First-principles data

We ran HSE on AlIn4As4Sb in R3m, no. 160 and found that its theoretical band-gap energy is 0.52 eV.
We ran HSE12 on In5P4Sb in I-4m2, no. 119 (-3% biaxial strain in (001), no Poisson relaxation) and found that its theoretical band-gap energy is 1.21 eV.
We ran DFT-LDA on Ni2P in Fm-3m, no. 225 and found that its theoretical band-gap energy is 0.00 eV. As measured, Ni2P (P-62m) has a band gap of 0 eV (metallic, no gap).
When Cd5S3SeTe in Imm2 is calculated with HSE, the theoretical band-gap energy is 1.37 eV.
When CNb2 in P-3m1, no. 164 is calculated with PBEsol+DMFT, the theoretical band-gap energy is 0.00 eV. As measured, NbC0.5 (alloy, orthorhombic) has a band gap of 0 eV (a metal, no gap).
We ran evGW0@r²SCAN on SnZnP2 in P-4m2, no. 115 (under an applied pressure of 8 GPa) and found that its theoretical band-gap energy is 1.56 eV. In the lab, SnZnP2 (I-42d) at ambient pressure shows a band gap of 1.67 eV (295 K, band-to-band photoluminescence).
We ran TPSSh on Ga2La2TeSe3 in Pm, no. 6 and found that its theoretical band-gap energy is 0.89 eV.
When Tl3Ca3SeS2Cl3 in Cm, no. 8 is calculated with AK13, the theoretical band-gap energy is 3.94 eV.
We ran SCAN on PdMoHf2 in P4/mmm, no. 123 and found that its theoretical band-gap energy is 0.00 eV.
When BeAlSiP3 in Cc is calculated with GW (G0W0 from r²SCAN), the theoretical band-gap energy is 2.41 eV.
When Sr2Ag3NaS4 in Cm, no. 8 is calculated with HSE, the theoretical band-gap energy is 2.19 eV.
When Cd2GeSiAs4 in I-4, no. 82 (under an applied pressure of 6 GPa) is calculated with HSE, the theoretical band-gap energy is 1.45 eV.
We ran GGA-PBEsol on monoclinic HfO2 in P21/c, no. 14 (shear strain of +1.5% between the [100] and [010] directions) and found that its theoretical band-gap energy is 3.97 eV. Experiment gives unstrained HfO2 (monoclinic, P21/c) a band gap of 5.7 eV.
When Pb4MgSe5 in R-3m is calculated with HSE, the theoretical band-gap energy is 0.70 eV.
When YLaO3 in P-3m1, no. 164 (under an applied pressure of 7.5 GPa) is calculated with GW (G0W0 from r²SCAN), the theoretical band-gap energy is 5.44 eV.
When Al4Co3Rh in P4/mmm, no. 123 is calculated with HSE, the theoretical band-gap energy is 0.00 eV.
We ran HSE on HgCu2SiS4 in I-42m, no. 121 (in the Cu2HgGeS4 lattice) and found that its theoretical band-gap energy is 1.52 eV.
When antiperovskite InSc3N in Pm-3m, no. 221 (-3% strain along the [111] axis, no transverse cell relaxation) is calculated with HSE, the theoretical band-gap energy is 0.00 eV.
When CsCl-type ZnLu is calculated with HSE, the theoretical band-gap energy is 0.00 eV.
We ran TM on AlLiI4 in I-4, no. 82 (ε_biax = -1% in the (100) plane) (remark: doubtful: the cell may not be fully relaxed) and found that its theoretical band-gap energy is 3.70 eV.
When Li2ClI in I-42d, no. 122 (ε_biax = +3% in the (001) plane) is calculated with HSE, the theoretical band-gap energy is 5.42 eV.
We ran BEEF-vdW on ReNbSe2Te2 in P3m1, no. 156 and found that its theoretical band-gap energy is 0.00 eV.
We ran LDA+SOC on MgSc2Pd3 in P4/mmm and found that its theoretical band-gap energy is 0.00 eV.
We ran AK13 on NaO2Cl in C2/c, no. 15 (+1% strain along the [001] axis, no transverse cell relaxation) and found that its theoretical band-gap energy is 3.58 eV.
When TaPb2ScO6 in Amm2, no. 38 is calculated with MS1, the theoretical band-gap energy is 3.07 eV.
When Ge2Bi2Te3Se3 in Cm, no. 8 is calculated with HSE06+D3(BJ), the theoretical band-gap energy is 0.80 eV.
We ran r²SCANh on IrKTe2 in P-3m1, no. 164 and found that its theoretical band-gap energy is 1.63 eV.
We ran DFT-LDA on ZrMo2O8 in C2/c (-2.4% uniaxial strain along [010]) and found that its theoretical band-gap energy is 2.88 eV.
When Ga4AlPAs4 in R3m (-2.25% biaxial strain in the (0001) plane) is calculated with HSE, the theoretical band-gap energy is 1.75 eV.
We ran HSE on cubic GaSb and found that its theoretical band-gap energy is 0.82 eV. Experiment gives GaSb (F-43m) a band gap of 0.68 eV (zinc-blende, direct).
We ran HSE on Zn2HgMgS4 in R3m, no. 160 (ε_biax = -1.2% in the (0001) plane) and found that its theoretical band-gap energy is 1.94 eV.
When SnAgY2 in Amm2, no. 38 is calculated with HSE, the theoretical band-gap energy is 0.00 eV.